monoclinic NiFe₂O₂F₄ in #12 / DFT-PBE / calculated smallest direct band-gap energy Eg,dir: 0.55 eV
thortveitite-type magnesium pyroarsenate in #12 / hybrid DFT (HSE06) / calculated smallest direct band-gap energy Eg,dir: 5.52 eV
NaBeP in P63/mmc / r²SCANh / calculated smallest direct band-gap energy Eg,dir: 2.76 eV / density: 2.05 g/cc
Mn3Fe2F12 in R-3 / r²SCAN+U / calculated smallest direct band-gap energy Eg,dir: 1.82 eV
beta-magnesium silicide / r²SCANh / calculated smallest direct band-gap energy Eg,dir: 2.91 eV / density: 2.01 g/cc; vs experiment: smallest direct gap 2.17 eV, density 1.94 g/cm³ (300 K)
rhombohedral RbZn₂(BO₃)Cl₂ in #155 / hybrid DFT (HSE06) / calculated smallest direct band-gap energy Eg,dir: 5.93 eV / density: 2.89 g/cc / formation energy with respect to competing phases: -30 meV/atom
Lu3RhO6 in R-3 / hybrid DFT (HSE06) / calculated smallest direct band-gap energy Eg,dir: 3.89 eV
monoclinic Ba₂BiSbO₆ / DFT-PBE / calculated smallest direct band-gap energy Eg,dir: 2.56 eV
orthorhombic indium oxychloride in #59 / hybrid DFT (HSE06) / calculated smallest direct band-gap energy Eg,dir: 4.10 eV
rhombohedral ordered Ba₀.₅Ca₀.₅CO₃ in #167 / DFT (r2SCAN) / calculated smallest direct band-gap energy Eg,dir: 5.42 eV
monoclinic palladium(II) bromide in #12 / hybrid DFT (HSE06) / calculated smallest direct band-gap energy Eg,dir: 2.09 eV
rhombohedral Tl₃CrMoCl₉ in #160 / DFT (r2SCAN) / calculated smallest direct band-gap energy Eg,dir: 1.16 eV
cotunnite hafnium oxide / hybrid DFT (HSE06) / calculated smallest direct band-gap energy Eg,dir: 5.01 eV / density: 11.78 g/cc / formation energy with respect to competing phases: 132 meV/atom; vs experiment: HfO2 (monoclinic, P21/c): smallest direct gap 5.61 eV (powder, 300 K, diffuse reflectance); HfO2 (tetragonal, P42/nmc): density 10.01 g/cm³ (theoretical density)
rhombohedral ordered MnTe₀.₅Se₀.₅ in #160 / hybrid DFT (HSE06) / calculated smallest direct band-gap energy Eg,dir: 2.42 eV; vs experiment: MnTe0.5Se0.5 (alloy, P63mc): band gap 2.7 eV (film, UV-visible optical transmission)
rhombohedral bismuth sulfide in #166 / HSE06+D3 / calculated smallest direct band-gap energy Eg,dir: 1.11 eV / density: 6.90 g/cc; vs experiment: Bi2S3 (Pnma): smallest direct gap 1.7 eV (electrodeposited film); Bi2S3 (bismuthinite, Pnma): density 6.8 g/cm³ (specific gravity of mineral)
Cs2LiYSb2 in P42/nmc / hybrid DFT (HSE06) / calculated smallest direct band-gap energy Eg,dir: 2.09 eV
cubic Li₃La₃Bi₄ in #220 / DFT-PBE / calculated smallest direct band-gap energy Eg,dir: 0.40 eV
high-pressure Ama2 lithium borohydride / hybrid DFT (HSE06) / calculated smallest direct band-gap energy Eg,dir: 7.54 eV
Al(OH)F2 in Cc / hybrid DFT (HSE06) / calculated smallest direct band-gap energy Eg,dir: 8.00 eV
trigonal BaFeON in #144 / r²SCAN+rVV10 / calculated smallest direct band-gap energy Eg,dir: 1.69 eV
tetragonal calcium iodide in #141 / hybrid DFT (HSE06) / calculated smallest direct band-gap energy Eg,dir: 4.67 eV
Cs3Ra2SbBr4 in R-3m / hybrid DFT (HSE06) / calculated smallest direct band-gap energy Eg,dir: 1.62 eV
monoclinic Na₂SiSe₃ in #12 / DFT (r2SCAN) / calculated smallest direct band-gap energy Eg,dir: 3.05 eV
Co2V4O13 in C2/m / r²SCAN+U / calculated smallest direct band-gap energy Eg,dir: 2.05 eV